Computed values

| Crystal | Space group | System | Functional | Remark | Calculated band gap [eV] | observed |
|---|---|---|---|---|---|---|
| monoclinic barium silver iridium fluoride BaAg2IrF8 | No. 10 | - | optB88-vdW | - | 0.00 | - |
| monoclinic Al7 As7 Bi1 In1 | No. 8 | - | mBEEF | - | 1.20 | - |
| orthorhombic C7 Ge1 Si6 | No. 44 | - | DFT-HSE06 | - | 2.15 | - |
| monoclinic intermetallic Sr4Ni3PdIn4 | No. 6 | - | MGGAC | - | 0.00 | - |
| monoclinic scandium manganese nickel oxide Sc2MnNiO6 | No. 14 | - | DFT-PBEsol | - | 0.39 | - |
| Ruddlesden-Popper strontium orthostannate | No. 139 | -2% uniaxial strain parallel to [110] | DFT-HSE06 | - | 4.60 | unstrained Sr2SnO4 (Cmce): optical gap = 4.6 eV (roughly, at an unstated temperature, by optical absorption) |
| rhombohedral F1 Lu1 S1 | No. 166 | [0001]–[11-20] shear strain: +2.25% | DD-PBE0 | - | 3.82 | - |
| TaIrCo4 | F-43m | - | BLYP | - | 0.00 | - |
| tetragonal Hg2 Mg1 S1 Te2 | No. 119 | under biaxial strain of +0.5% in the (110) plane | DFT-HSE06 | - | 0.94 | - |
| Ni2Pd4Cu3In3 | P3m1 | - | rSCAN | - | 0.00 | - |
| cubic manganese monosilicide (MnSi) | No. 221 | - | DFT-PBEsol | - | 0.00 | MnSi (P213): band gap = 0 eV (a metal, no gap) |
| Hf3TiC2S2 | P-3m1 | - | DFT-PBEsol | - | 0.00 | - |
| RbPbCl3 | R-3 | +1.6% biaxial strain in the (11-20) plane | DFT-HSE06 | - | 4.69 | - |
| CaIn2BaCl6 | R3 | on the lattice of CaIn2PbCl6 | DFT-PBEsol | - | 3.35 | - |
| trigonal Al1 B2 P2 Sb1 | No. 156 | - | PBE0 | - | 1.69 | - |
| triclinic K2 Sb2 Se3 Te1 | No. 1 | - | DFT-HSE06 | - | 1.71 | - |
| triclinic H1 K1 P1 | No. 1 | -3% uniaxial strain parallel to [100] | TASK | - | 3.53 | - |
| rhombohedral magnesium mercury cadmium telluride MgHgCd2Te4 | No. 160 | - | DFT-HSE06 | - | 1.11 | - |
| orthorhombic ordered SnSe0.5Te0.5 | No. 31 | fixed Ge2SeTe cell | DFT (LDA) | - | 0.00 | - |
| tetragonal manganese iron selenide MnFeSe2 | No. 115 | +3% uniaxial strain parallel to [001] | rev-vdW-DF2 | - | 0.00 | - |
| orthorhombic intermetallic MgCd3Ga5 | No. 42 | [100]–[001] shear strain: +3.6% | r2SCAN+D3(BJ) | - | 0.00 | - |
| trigonal lithium titanium niobium oxide Li2Ti7Nb6O30 | No. 143 | -3% uniaxial strain parallel to [1-100] | DFT-PBEsol | doubtful: the cell isn't fully relaxed | 2.54 | - |
| monoclinic strontium tin hydride Sr2SnH8 | No. 12 | - | DFT-HSE06 | - | 3.19 | - |
| monoclinic tantala (Ta2O5) | No. 12 | under biaxial strain of -0.75% in the (010) plane | DFT-PBEsol | - | 3.13 | unstrained Ta2O5 (phase not stated): band gap = 4.0 eV |